{"compound": "Sn4Ta2S10TeSe", "system": "atomically thin sheet", "method": "DFT (PBEsol)", "mean NN distance [Å]": 2.493, "out-of-plane distance between the outermost atoms [Å]": 3.319, "a [Å]": 6.435, "unit-cell edge length b [Å]": 11.06, "average bond length from Se to its 3 closest atoms [Å]": 2.690, "average bond length from Te to its 3 closest atoms [Å]": 2.882}
{"compound": "rutile-type silica", "system": "(100) facet, 10.5 Å thick film", "method": "MACE-MPA-0 (machine-learned potential)", "surface formation energy [J/m^2]": 0.96, "experiment": "SiO2 (phase not stated): mean surface energy = 0.287 J/m² (surface free energy in vacuo)"}
{"compound": "Hg3Li", "space_group": "P63/mmc", "system": "(0001) facet, 7.1 Å thick film", "method": "optB86b-vdW", "DOS near E_F (about ±0.2 eV) [states/eV per atom]": 0.399}
{"compound": "IrWO4", "space_group": "I41md", "method": "SCAN", "DOS near E_F (about ±0.4 eV) [states/eV per atom]": 0.432}
{"compound": "TaZrC2", "space_group": "R-3m", "system": "neutral antisite zirconium on the tantalum sublattice, relative to the pure elements, supercell of 28 atoms", "method": "SevenNet-0 (machine-learned potential)", "formation enthalpy [eV]": -0.32}
{"compound": "SnGe2SeTe2", "space_group": "P3m1", "system": "sulfur substituting for tellurium (3-fold site), 1 out of 8", "method": "DFT (PBE)", "substitution energy E_sub [eV]": -0.16}
{"compound": "Bi3SbTe6", "space_group": "Pm", "method": "PBE+D3", "remark": "doubtful: the gap is so narrow that the bands may be crossed or inverted", "calculated electronic band gap [eV]": 0.14}
{"compound": "3R-MoSSe", "space_group": "R3m", "method": "PBE+D3(BJ)", "calculated electronic band gap [eV]": 0.67, "experiment": "MoSSe (P3m1): band gap = 1.96 eV (film, 1 layer, 13 K, scanning tunnelling spectroscopy)"}
{"compound": "Sb2SSeTe", "space_group": "Pm", "system": "sheet, 3 layers", "method": "PBEsol+D3(BJ)", "remark": "doubtful", "ionization potential (IP) [eV]": 4.49}
{"compound": "SnHfO4", "space_group": "I41md", "method": "r2SCAN meta-GGA", "a [Å]": 6.779, "lattice constant c [Å]": 6.429}
{"compound": "ZrHfCo4Ge4", "space_group": "Cmmm", "method": "r2SCAN meta-GGA", "remark": "doubtful: it includes the strain energy of another functional's geometry", "enthalpy of formation [eV atom⁻¹]": -0.40}
{"compound": "SnGe2Sb6S3Te9", "space_group": "Cm", "system": "neutral Te vacancy (site 6 of 6), 42-atom cell", "method": "r²SCAN+rVV10", "calculated E_gap (HOMO-LUMO) [eV]": 0.000}
{"compound": "SnGeBi4Se8", "space_group": "Cm", "method": "PET-OMAD-S+D3(BJ) (machine-learned potential)", "remark": "without LO-TO splitting", "highest phonon wavenumber at q = 0 (without LO–TO splitting) [cm-1]": 196}
{"compound": "Sn4Si4C5Ge3", "space_group": "Pm", "system": "B substituting for C (next to 2 Si and 2 Sn), 1 in 10", "method": "r2SCAN meta-GGA", "a [Å]": 6.359, "unit-cell edge length b [Å]": 3.535, "lattice constant c [Å]": 12.14, "average bond length at the dopant site (4 nearest neighbors) [Å]": 2.152, "atomic volume change ΔΩ/Ω_0 [%]": 0.488}
{"compound": "GaMnNi2", "space_group": "I4/mmm", "system": "(100) facet, 3.7 Å thick film", "method": "MACE-MPA-0 (machine-learned potential)", "surface formation energy [J/m^2]": 1.65}
{"compound": "SiGe", "space_group": "Ama2", "system": "(100) facet, 3.9 Å film with H-terminated surfaces", "method": "PBE0@PBE", "calculated electronic band gap [eV]": 3.49, "experiment": "Si0.5Ge0.5 (alloy, amorphous): optical gap = 1.43 eV (film, hydrogenated a-Si,Ge:H, about 50 at.% Ge, magnetron sputtered, Tauc plot)"}